312 MAX phase Ti3GeC2; r2SCAN+D4 (remark: without LO-TO splitting); top zone-centre optical mode 681 cm⁻¹; vs expt.: highest zone-centre phonon 664 cm⁻¹ (highest Raman-active mode, A1g, Raman spectroscopy)
columbite NiNb2O6; r2SCANh; magnetic moment per atom 0.2 μB/atom
tetragonal CaWO4 in I4_1/a, #88; r2SCAN+D3; ΔHf -2.9 eV per atom; vs expt.: formation enthalpy -392.5 kcal/mol (298 K)
Cs2HfF6 in P-3m1; r2SCANh; computed minimum direct energy gap 9.32 eV
laurite (RuS2); r2SCAN0; ΔHf -0.9 eV per atom; vs expt.: formation enthalpy -47 kcal/mol (298 K)
La4Cu6MnS10 in P-1; HSEsol; ΔHf -1.5 eV per atom
delta-Er2S3 in P21/m; PBE; ΔHf -2.1 eV per atom
hexagonal PtPb; HSE06; lattice constant a 4.277 angstrom; length of lattice vector c 5.581 angstrom; vs expt.: a = 4.258, c = 5.467 Å (anti-NiAs type, 298 K)
Ta in Im-3m; r2SCAN+D4; longitudinal acoustic velocity (vL) 4.20 km s⁻¹; transverse speed of sound 2.01 km s⁻¹; Debye temperature (ΘD) 256 K; vs expt.: longitudinal speed of sound 4162 m/s (isotropic, derived from tabulated elastic moduli), transverse speed of sound 2036 m/s (293 K), Debye temperature 240 K (compiled low-temperature limit)
hexagonal ReB4 in P6_3/mmc, #194; r2SCAN+D3; ΔHf -0.2 eV per atom
YbB6 in Pm-3m; optB88-vdW; lattice constant a 4.116 angstrom; vs expt.: a = 4.14 Å (cubic)
antifluorite Li2S; r2SCAN0; computed minimum direct energy gap 6.48 eV